{"compound": "wurtzite mercuric telluride", "space_group": "#186", "method": "PBEsol", "C44 [GPa]": 11.44, "Poisson's ratio ν_H in the Hill approximation": 0.351, "longitudinal acoustic velocity (polycrystalline average) [km s⁻¹]": 2.756, "v_t (polycrystal) [km s⁻¹]": 1.319, "Debye temperature from elastic constants [K]": 135.5, "experimental value": "HgTe (F-43m): Poisson's ratio = 0.344 (isotropic average of measured elastic constants), longitudinal speed of sound = 2.76 km/s (298 K), Debye temperature = 138 K"}
{"compound": "Cd2ZnS3", "space_group": "#119", "method": "PBEsol", "remark": "doubtful", "static dielectric constant": 10}